Computed values

formula & symmetry & case & functional & remark & highest optical phonon frequency at Γ [cm⁻¹] & measured \\
\hline
Co6 Fe1 Mn1 & Fm-3m & - & PET-OMat-S (machine-learned potential) & without LO-TO splitting & 282 & - \\
zinc-blende ZnSe & F-43m & +3% biaxial strain in the (001) plane, other dimensions held & DFT-PBEsol & without LO-TO splitting & 189 & unstrained ZnSe (zincblende, F-43m): highest zone-centre phonon 207 cm⁻¹ (Raman scattering) \\
As1 Br4 Cu1 & C2/m & pressurized to 0.5 GPa & MACE-MPA-0+D3(BJ) (machine-learned potential) & without LO-TO splitting & 221 & - \\
Mo1 Te6 W2 & - & nanosheet & PET-OMAD-S (machine-learned potential) & without LO-TO splitting & 283 & - \\
Bi3 In1 O4 Se2 & Amm2 & - & MACE-MPA-0 (machine-learned potential) & without LO-TO splitting & 484 & - \\
CdHg2Zn2Te5 & Imm2 & +2.25% uniaxial strain along [100], other dimensions held & PET-OMAD-S+D3(BJ) (machine-learned potential) & without LO-TO splitting & 185 & - \\
RbCdSb & P4/nmm & +2.4% biaxial strain in the (001) plane, other dimensions held & PET-OMAD-S+D3(BJ) (machine-learned potential) & without LO-TO splitting & 140 & - \\
Mn2FeO3 & P-3m1 & - & SevenNet-0 (machine-learned potential) & without LO-TO splitting & 413 & - \\
TiMo & Pm-3m & - & DFT-PBEsol & without LO-TO splitting & 249 & - \\
ordered Cs0.5K0.5Cl & R-3m & under biaxial strain of +1% in the (0001) plane, other dimensions fixed & DFT-PBEsol & without LO-TO splitting & 138 & - \\
In1 Sb1 Se1 Te1 & Ima2 & - & SevenNet-l3i5 (machine-learned potential) & without LO-TO splitting & 144 & - \\
wurtzite AlSb & P63mc & -2.25% biaxial strain in the (10-10) plane, other dimensions held & DFT (LDA) & without LO-TO splitting & 346 & unstrained AlSb (F-43m): highest zone-centre phonon 319 cm⁻¹ (infrared reststrahlen reflectivity) \\
Bi1 Na1 S2 & R-3m & -1.5% (0001) biaxial strain & PET-OMAD-S (machine-learned potential) & without LO-TO splitting & 268 & - \\
KLaTiO4 & P4/nmm & at 2.5 GPa & DFT-PBEsol & without LO-TO splitting & 875 & - \\
ordered In0.6Al0.4As0.8Sb0.2 & Cm & - & DFT-r2SCAN & without LO-TO splitting & 348 & - \\
Al1 As1 O4 & I-4 & ε_[001] = -3%, uniaxial & DFT-PBEsol & without LO-TO splitting & 947 & - \\
O2 Sn1 Zn1 & P4/nmm & - & r2SCAN+rVV10 & without LO-TO splitting & 560 & - \\
Sb2S2Te & I4/mmm & - & PBE+D3(BJ) & without LO-TO splitting & 299 & - \\
tetragonal ZrO2 & - & - & PET-MAD-S 1.6+D3(BJ) (machine-learned potential) & without LO-TO splitting & 653 & highest zone-centre phonon 648 cm⁻¹ (tetragonal, powder, Raman spectroscopy) \\
Au2 In1 Pd1 & P4/mmm & - & PET-MAD-S 1.6 (machine-learned potential) & without LO-TO splitting & 155 & - \\
hexagonal-diamond Ge & - & - & GFN1-xTB (tight binding) & without LO-TO splitting & 232 & highest zone-centre phonon 299 cm⁻¹ (4-layer polytype, powder, Raman) \\
Al4HfZrC5 & R3m & - & MACE-MPA-0 (machine-learned potential) & without LO-TO splitting & 698 & - \\
hcp Hf & - & -1.5% (10-10) biaxial strain & DFT-PBEsol & without LO-TO splitting & 120 & - \\
InN & F-43m & - & DFT-PBE & without LO-TO splitting & 436 & InN (F-43m): highest zone-centre phonon 457 cm⁻¹ (film, Raman scattering) \\